Computed values

spinel CdIn2O4 (Fd-3m), -1% biaxial strain in the (110) plane | PBEsol (remark: without LO-TO splitting) | ω_max(Γ) 590 cm⁻¹
Cr3Si-type V₃Pt, uniaxial strain ε = +0.75% along [110] | MEAM (force field) (remark: without LO-TO splitting) | ω_max(Γ) 268 cm⁻¹
Ta₃Cr (P4/mmm) | r²SCAN (remark: without LO-TO splitting) | ω_max(Γ) 259 cm⁻¹
Sc₅YO₉ (P31m) | PBEsol (remark: without LO-TO splitting) | ω_max(Γ) 621 cm⁻¹
Hf₃Pt₂SSe₉ (P3m1) | rVV10 (remark: without LO-TO splitting) | ω_max(Γ) 285 cm⁻¹
HgCdZn2Te4 (P-4m2) | PET-OMat-S (machine-learned potential) (remark: without LO-TO splitting) | ω_max(Γ) 177 cm⁻¹
PdAuIn₂ (P4/mmm) | PBEsol (remark: without LO-TO splitting) | ω_max(Γ) 156 cm⁻¹
In₂MnZnF₆ (Fm-3m) | MACE-MPA-0 (machine-learned potential) (remark: without LO-TO splitting) | ω_max(Γ) 422 cm⁻¹
CoRh₇ (Fm-3m) | HISS (remark: not the ground state; without LO-TO splitting) | ω_max(Γ) 256 cm⁻¹
barium lead oxide (R3m) | SevenNet-0 (machine-learned potential) (remark: without LO-TO splitting) | ω_max(Γ) 488 cm⁻¹
BaCuAlSi2 (I-4m2), +1.6% uniaxial strain along [001] | PBEsol (remark: without LO-TO splitting) | ω_max(Γ) 353 cm⁻¹
elemental gallium (R-3m), at 3 GPa | PBEsol (remark: without LO-TO splitting) | ω_max(Γ) 302 cm⁻¹; vs measured: Ga (Cmce) at ambient pressure: highest zone-centre phonon = 246 cm⁻¹ (Raman scattering)
FeSi (P6/mmm) | PBEsol (remark: without LO-TO splitting) | ω_max(Γ) 466 cm⁻¹; vs measured: FeSi (cubic B20, P213): highest zone-centre phonon = 436 cm⁻¹ (Raman scattering)
chalcopyrite copper indium ditelluride, biaxially strained by -1.5% in the (110) plane, cell otherwise fixed | HSE06 (remark: without LO-TO splitting) | ω_max(Γ) 180 cm⁻¹
TeSe2 (R-3m), +1% uniaxial strain along [1-100] | rev-vdW-DF2 (remark: without LO-TO splitting) | ω_max(Γ) 208 cm⁻¹
ZrPd₂Mg (P6₃/mmc) | PBEsol (remark: without LO-TO splitting) | ω_max(Γ) 322 cm⁻¹
In5NAs3Sb (R3m) | r²SCAN (remark: without LO-TO splitting) | ω_max(Γ) 507 cm⁻¹
CaY₂InS (P4/mmm), same cell size and shape as CaLa₂InS | r²SCAN (remark: without LO-TO splitting) | ω_max(Γ) 400 cm⁻¹
FeRuB2 (Imm2) | HSE06 (remark: without LO-TO splitting) | ω_max(Γ) 859 cm⁻¹
strontium monoaluminate (C2), (010)-plane biaxial strain: +0.75% | r²SCAN (remark: without LO-TO splitting) | ω_max(Γ) 918 cm⁻¹
AgMgSbO₄ (I-4) | r²SCAN (remark: without LO-TO splitting) | ω_max(Γ) 766 cm⁻¹
Ge₄Si₃C (P3m1) | r²SCAN (remark: without LO-TO splitting) | ω_max(Γ) 629 cm⁻¹
AgGaSSe (I2₁2₁2₁) | WC (remark: without LO-TO splitting) | ω_max(Γ) 334 cm⁻¹
ZnGa₂SiAs₄ (I-42m), biaxially strained by +2% in the (100) plane, cell otherwise fixed | HSE06 (remark: without LO-TO splitting) | ω_max(Γ) 375 cm⁻¹